Computed values

Crystal; Symmetry; System; Method; Remark; Computed band gap E_g [eV]; observed
PtIrGeSi; Pmn21; -; PBE; -; 0.0; -
ordered WS1.5Se0.5; Pmn21; two-dimensional structure, 1-layer; r2SCAN+rVV10; -; 2.0; -
cubic PbZrO3; Pm-3m; -; r²SCAN; -; 2.8; -
Ba3SrZr2Sn2O12; I4mm; -; PBEsol; -; 2.5; -
ScNbSi2; Pmn21; (100) surface, 5.5 Å film; rVV10; -; 0.0; -
AgBiAsI(11-20); R3m; 8.3 Å thick layer; HSE06+D3(BJ); doubtful: the cells may differ in a second way, such as a distortion that only some of them made, so their differences needn't come from the stated change; 1.1; -
aluminum tantalate (AlTaO4); P2/c; (001) face, 9.8 Å thick layer; PBEsol; -; 3.0; -
Al6P4SbAs(010); Cm; 17.9 Å thick layer; PBE; -; 0.6; -
Zn2NCl; Pna21; (010) surface, 7.3 Å film; PBEsol; -; 2.2; bulk Zn2NCl (Pna21): band gap 3.21 eV
NbWS4; Pmma; -; PBE; -; 0.0; -
CdHgZnTe3; Cm; -; PBE; doubtful: the gap is so narrow that the bands may be crossed or inverted; 0.1; -
monoclinic InSe; C2/m; -; HSE06@PBE; -; 1.0; InSe (phase not stated): band gap 1.2 eV (approximate)
BiAsSeTe2; R3m; two-dimensional structure, 1-layer; r2SCAN+D4; -; 1.0; -
cubic indium phosphide; F-43m; -; PBE0@PBE; -; 2.0; band gap 1.42 eV
Cs2TiPCl(11-20); P-6m2; 8.5 Å thick layer; WC; -; 0.0; -
gallium nitride (GaN); -; thin film exposing the (10-10) face, ~8 Å thick, outermost Ga replaced by In; PBE0@PBE; -; 1.9; -
Bi2Sb2S3Te3; Cm; sheet, 1 layer; LDA; -; 0.7; -
wolframite nickel tungstate; -; -; HSEsol; not the ground state; 3.1; optical gap 3.0 eV (from a Tauc plot that assumes an indirect gap, at room temperature, by optical absorption, on a platelet of compacted powder)
HfSiO4; I41/amd; (110) surface, 11.6 Å film; PBE0@PBE; -; 7.2; bulk HfSiO4 (amorphous): band gap 6.0 eV
lanthanum lutetium oxide (LaLuO3); P21/m; -; PBEsol; -; 3.8; LaLuO3 (perovskite, Pnma): optical gap 5.6 eV
polar orthorhombic zirconia; -; -; PBE0@PBE; -; 6.6; ZrO2 (phase not stated): band gap 5.8 eV
Hg4SeS3; Pmm2; -; LDA; -; 0.0; -
MgCd2S3(100); Pmn21; 4.1 Å thick layer; PBEsol; -; 2.5; -
B1 lithium hydride(110); -; 12.6 Å thick layer; HSE03; -; 3.7; -